First-principles data

1. BaCaHfZrO6 (Pmmm): DFT (PBE) volume 14.5 Å³ per atom
2. GaAl2B3N6 (P3m1), +4.5% shear strain between [11-20] and [1-100]: DFT (PBEsol) static permittivity 10.7
3. AlGaPAs (Pmc21), +2.4% shear strain between [001] and [010]: DFT (PBEsol) hole mass (harmonic mean over directions) 0.262 m_e, energy relative to the unstrained cell 1.371 meV/atom, shear stress 0.850 GPa
4. GeSi2O6 (#5): GW (G₀W₀@PBE) theoretical band gap 7.66 eV
5. NaAgH2O2 (#18), +2% uniaxial strain along [100]: DFT (PBEsol) (remark: doubtful: the differences between the cells may be largely numerical noise or rounding) hole mass (harmonic mean over directions) 1.481 m_e
6. trimagnesium diphosphide (#206): DFT (PBEsol) theoretical band gap 1.53 eV [lab value: band gap 1.6 eV (approximate value)]
7. SnGe3O8 (#71), -2.4% uniaxial strain along [010]: PBE+D3 hole mass (harmonic mean over directions) 1.327 m_e
8. gamma-indium(II) selenide: SevenNet-0+D3(BJ) (machine-learned potential) bulk modulus 24 GPa [lab value: bulk modulus 35 GPa (3-layer polytype, ultrasonic measurement)]
9. TiPtS4 (#10): PBE+D3(BJ) lowest optical phonon at the zone centre (negative if imaginary) -204.7 cm⁻¹
10. SrZn2Sb2 (#164): DFT (PBE) theoretical band gap 0.00 eV [lab value: band gap 0.27 eV (polycrystal, thermal gap from the Seebeck maximum)]
11. Sc4InN5 (#71): PET-OMat-S (machine-learned potential) (remark: without LO-TO splitting) top optical phonon 609 cm⁻¹
12. Pb2HfTiO6 (#99): DFT-LDA (remark: doubtful) mean electron mass 0.98 electron masses